{"compound": "WC-type MoN", "space_group": "P-6m2", "method": "PBEsol", "density of states within about 0.4 eV of the Fermi level [states/eV per atom]": 0.539}
{"compound": "NiCuU2P4", "space_group": "P-4m2", "system": "1 + 1 superlattice", "method": "HSE06", "density of states within about 0.4 eV of the Fermi level [states/eV per atom]": 0.211, "spin polarisation near the Fermi level [%]": 34.02, "largest spin moment on one atom [μB]": 1.792}
{"compound": "CoIn2", "space_group": "P4/mmm", "method": "vdW-DF-cx", "density of states within about 0.4 eV of the Fermi level [states/eV per atom]": 0.685}
{"compound": "AgYSi", "space_group": "P63/mmc", "method": "HISS", "density of states within about 0.4 eV of the Fermi level [states/eV per atom]": 0.242}
{"compound": "L10 PtCo", "method": "mBEEF", "density of states within about 0.4 eV of the Fermi level [states/eV per atom]": 0.812, "spin polarisation near the Fermi level [%]": -58.20, "largest spin moment on one atom [μB]": 2.140, "expt.": "ordered moment = 1.7 μB (for Co, on a powder)"}
{"compound": "Al3Ni2CoRu2", "space_group": "R3m", "method": "vdW-DF-cx", "density of states within about 0.4 eV of the Fermi level [states/eV per atom]": 0.770, "spin polarisation near the Fermi level [%]": -35.57, "largest spin moment on one atom [μB]": 1.604}
{"compound": "Zn2HgSeTe2", "space_group": "C222", "method": "optB88-vdW", "density of states within about 0.4 eV of the Fermi level [states/eV per atom]": 0.055}
{"compound": "GaNi2SrSi", "space_group": "P4/nmm", "method": "optB88-vdW", "density of states within about 0.4 eV of the Fermi level [states/eV per atom]": 0.670}